{"formula": "NbO6PSr2", "sg": "P4/mmm, No. 123", "xc": "SevenNet-l3i5 (machine-learned potential)", "bulk modulus [GPa]": 151}
{"formula": "S6SnSr2V", "sg": "P-3m1, No. 164", "xc": "hybrid DFT (HSE06)", "magnetic moment [μB per atom]": 0.10}
{"formula": "LiMnO4Y", "sg": "Pnma, No. 62", "xc": "DFT (r2SCAN)", "magnetic moment [μB per atom]": 0.43}
{"formula": "S3Se4TeZr4", "case": "ultrathin sheet", "xc": "DFT (r2SCAN)", "remark": "doubtful: it includes the strain energy of another functional's geometry", "formation energy [eV per atom]": -1.59}
{"formula": "1T-PtTe2", "xc": "DFT (LDA)", "density of states within about 0.2 eV of the Fermi level [states/eV per atom]": 0.412, "mean Fermi velocity [10⁵ m/s]": 5.879}
{"formula": "GaAlN2", "sg": "Pmn21", "xc": "DFT (PBEsol)", "lattice constant a [Å]": 3.146, "lattice constant b [Å]": 5.447, "lattice constant c [Å]": 5.093, "density [g/cm³]": 4.745, "mean distance to the nearest neighbour [Å]": 1.902, "shortest distance from N to its first shell of neighbours [Å]": 1.886}
{"formula": "FeB-type HfSi", "sg": "Pnma, No. 62", "case": "+1.2% biaxial strain in the (100) plane", "observed": "unstrained HfSi (Pnma): volume = 16.97 Å³/atom (diffraction)", "xc": "PET-OMat-S (machine-learned potential)", "volume [Å³ per atom]": 17.4}
{"formula": "chalcopyrite BCuS2", "xc": "DFT (PBE)", "formation energy [eV per atom]": -0.35}
{"formula": "FLi", "observed": "band gap = 13.6 eV (direct, at zone centre)", "xc": "hybrid DFT (HSE06)", "theoretical smallest direct gap [eV]": 11.01}
{"formula": "Cd3In2SiO8", "sg": "Cm", "xc": "MACE-MPA-0 (machine-learned potential)", "remark": "without LO-TO splitting", "highest zone-center phonon [cm⁻¹]": 775}
{"formula": "CoNi3Pt4Si8", "sg": "Pm, No. 6", "case": "+0.8% uniaxial strain along [001]", "xc": "DFT (PBE)", "lattice constant a [Å]": 5.385, "lattice constant b [Å]": 3.458, "lattice constant c [Å]": 11.82, "density [g/cm³]": 9.354, "mean distance to the nearest neighbour [Å]": 2.348, "shortest distance from Ni to its first shell of neighbours [Å]": 2.254}
{"formula": "Co2O8TeW", "sg": "P2, No. 3", "xc": "DFT (PBE)", "mean distance from the Te site to its 6 nearest neighbours [Å]": 1.993}
{"formula": "Si7Sn3", "sg": "R3m, No. 160", "case": "-2% biaxial strain in the (0001) plane", "xc": "DFT (PBEsol)", "strain normal to the (0001) plane [%]": 1.001}
{"formula": "NbO9Sr3Zr2", "sg": "P4/mmm, No. 123", "xc": "DFT (PBE)", "formation energy [eV per atom]": -3.12}
{"formula": "Ba2O9SrTi3", "sg": "Cmmm, No. 65", "case": "+1% biaxial strain in the (001) plane", "xc": "DFT (PBE)", "theoretical smallest direct gap [eV]": 1.920}
{"formula": "LaLuO6Sc2", "sg": "Pm, No. 6", "case": "on the lattice of LaLuY2O6", "xc": "DFT (PBE)", "theoretical band gap [eV]": 3.02}
{"formula": "Ni2PtSi4Ti", "sg": "Pm, No. 6", "case": "on the lattice of HfPtNi2Si4", "xc": "DFT (LDA)", "density of states within about 0.2 eV of the Fermi level [states/eV per atom]": 0.476}
{"formula": "rocksalt CsF", "sg": "Fm-3m, No. 225", "observed": "band gap = 9.9 eV (rocksalt)", "xc": "GW (G0W0@PBEsol)", "theoretical band gap [eV]": 8.36}
{"formula": "Ni2In2O5", "sg": "Cmc21", "xc": "PBE+U", "formation energy [eV per atom]": -1.50}
{"formula": "Lu2Pd2Si", "sg": "P4/mbm, No. 127", "xc": "DFT (PBEsol)", "volume [Å³ per atom]": 18.9}
{"formula": "La3TiAl2O9", "sg": "P4/mmm", "xc": "DFT (PBEsol)", "remark": "doubtful", "magnetic moment [μB per atom]": 0.04}
{"formula": "3R-CaSi2", "sg": "R-3m, No. 166", "case": "-2.4% biaxial strain in the (0001) plane", "xc": "DFT (PBEsol)", "lowest optical phonon at the zone centre (negative if imaginary) [cm⁻¹]": 175.5}
{"formula": "CdF8Zn3", "sg": "Pm-3m, No. 221", "xc": "HSE06@PBE", "theoretical band gap [eV]": 5.09}
{"formula": "RuFe2Ni", "sg": "P4/mmm", "xc": "DFT (PBE)", "density of states within about 0.2 eV of the Fermi level [states/eV per atom]": 1.669, "spin polarisation near the Fermi level [%]": -24.56, "largest spin moment on one atom [μB]": 2.740}
{"formula": "O5TiW", "sg": "Pmn21, No. 31", "case": "+1% biaxial strain in the (001) plane", "xc": "DFT (PBE)", "volume [Å³ per atom]": 13.7}
{"formula": "AuCu7O4", "sg": "C2/m", "xc": "revTPSS", "hole mass (harmonic mean over directions) [m_e]": 0.503}
{"formula": "smithsonite (ZnCO3)", "sg": "R-3c", "case": "at 5 GPa", "observed": "ZnCO3 (R-3c) at ambient pressure: density = 4.4 g/cm³ (298 K); ZnCO3 (smithsonite, R-3c) at ambient pressure: a = 4.653, c = 15.026 Å", "xc": "DFT (PBEsol)", "lattice constant a [Å]": 4.631, "lattice constant c [Å]": 14.56, "density [g/cm³]": 4.620, "mean distance to the nearest neighbour [Å]": 1.447}
{"formula": "In4PSb3", "sg": "P-43m, No. 215", "case": "+0.75% uniaxial strain along [110]", "xc": "B3LYP+D3(BJ)-ATM", "theoretical smallest direct gap [eV]": 0.686}
{"formula": "AuCu2PdSn2", "sg": "I4mm, No. 107", "xc": "DFT (LDA)", "volume [Å³ per atom]": 16.5}
{"formula": "AsIn", "case": "+1.5% uniaxial strain along [111]", "observed": "unstrained AsIn (F-43m): volume = 27.79 Å³/atom (diffraction)", "xc": "r2SCAN+D4", "volume [Å³ per atom]": 28.4}
{"formula": "Ca2O6SnTi", "sg": "P4mm, No. 99", "xc": "MACE-MPA-0+D3(BJ) (machine-learned potential)", "lowest optical phonon at the zone centre (negative if imaginary) [cm⁻¹]": -32.21}
{"formula": "Al2O6ScY", "sg": "P-3m1, No. 164", "xc": "DFT (PBE)", "electron effective mass [electron masses]": 0.42}